Computed values

With MACE-MPA-0 (machine-learned potential), we obtain for Co₂NiAgAl₄ (Pmmm) a Voigt–Reuss–Hill shear modulus of 66.19 GPa and a Young's modulus (Voigt–Reuss–Hill average) of 174.3 GPa.
With PBEsol+D3(BJ), we obtain for the (100) facet of CdZn₂S₂Se (I-4m2) (7.9 Å film) a CBM depth below vacuum of 4.05 eV.
Calculations on a neutral missing S atom (VS) (site 1 of 4) in Mo₄S₄SeTe₃ (P3m1) (36-atom cell, from the pure elements) with MACE-MPA-0 (machine-learned potential) (remark: doubtful: it includes the strain energy of another functional's geometry) yield a formation enthalpy of 2.59 eV.
With MACE-MPA-0+D3(BJ) (machine-learned potential), we obtain for a S-for-N substitution (SN) (site 3 of 4) in Sc₅InN₆ (P2/m) (1 in 12) a ΔE_sub of 0.88 eV.
With PBEsol, we obtain for the (010) facet of TiGeO₄ (Cmmm) (9.6 Å film) an E_surf of 1.14 J/m^2.
With PBE, we obtain for a (110) film of GaSb (about 11 Å thick, with Bi for the outermost Sb) a CBM depth below vacuum of 3.79 eV.
With PBEsol, we obtain for the (001) surface of FeB-type TiSi (Pnma) (5.0 Å film) a nearest-neighbor distance averaged over all atoms of 2.455 Å, a film thickness t from the outermost nuclear positions of 4.302 Å and a shortest interatomic contact of 2.372 Å.
Calculations on InScN2 (Cm) with rev-vdW-DF2 yield a calculated E_gap of 1.51 eV.
With HSE06, we obtain for InGa3N4 (Cm) a calculated E_gap of 2.14 eV. In the lab, In0.25Ga0.75N (alloy, wurtzite, P63mc) shows a band gap of 2.71 eV (film, spectroscopic ellipsometry).
Calculations on the (001) facet of BaNi₂As₂ (C2/m) (7.8 Å film) with PBEsol yield an electron work function of 4.11 eV.
Calculations on Ba₂NbSnO₆ (P4/mmm) with RPBE yield a calculated E_gap of 0.00 eV.
With LDA, we obtain for the (110) facet of zinc blende indium(III) phosphide (F-43m) (6.3 Å film) a CBM depth below vacuum of 4.80 eV. When it is measured, the electron affinity is 4.38 eV (single crystal, (110) face, photoelectric threshold minus gap).
Calculations on the (110) facet of Rb₄HCl₃ (P4/mmm) (16.1 Å film) with PBEsol yield a calculated E_gap of 2.98 eV.
With PBE, we obtain for the (110) facet of triiron silicide (Fm-3m) (4.0 Å film) a nearest-neighbor distance averaged over all atoms of 2.404 Å, a film thickness t from the outermost nuclear positions of 2.332 Å and a shortest interatomic contact of 2.397 Å.
With BLYP, we obtain for the (11-20) facet of TaNbC₂ (P-6m2) (7.4 Å film) (remark: doubtful: it includes the strain energy of another functional's geometry) an E_surf of 1.99 J/m^2.
Calculations on Pb₄TeS₃ (Pm-3m) with LDA yield a K_0 of 61 GPa.